compound & symmetry & case & experimental value & theory & remark & result \\
\hline
In$_2$N$_5$Sc$_2$Y & R3m & - & - & LAK & - & ΔH$_f$ -1.17 eV atom⁻¹ \\
MgSc$_2$Sn$_2$ & P4/mbm & - & - & DFT (PBEsol) & - & average volume per atom 22.7 Å³/atom \\
NiSi$_2$Ta & Cmcm & - & - & DFT (PBEsol) & doubtful: it relaxed to a cell whose proportions differ from the given one's by over 8% & lowest zone-center optical phonon frequency (negative if imaginary) 98.41 cm^-1 \\
CdPb$_2$S$_2$Se & C2/m & - & - & DFT-LDA & doubtful: the gap is so narrow that the bands may be inverted & effective mass of electrons 0.16 m0 \\
C$_{14}$H$_{14}$N$_4$O$_4$ & P$\bar{1}$ & - & volume 9.93 Å³/atom (298 K, diffraction) & rVV10 & - & average volume per atom 9.2 Å³/atom \\
La$_4$N$_4$NiPd & Cmmm & - & - & r2SCAN meta-GGA & - & ΔH$_f$ -1.35 eV atom⁻¹ \\
AlAs$_4$Ga$_5$N$_2$ & P3m1 & - & - & DFT (PBEsol) & - & calculated band gap 0.00 eV \\
AgGa$_3$La$_2$Pd$_3$Pt & Cm & -3% biaxial (001) strain at constant perpendicular cell length & - & HSE06 hybrid DFT & - & calculated band gap 0.00 eV \\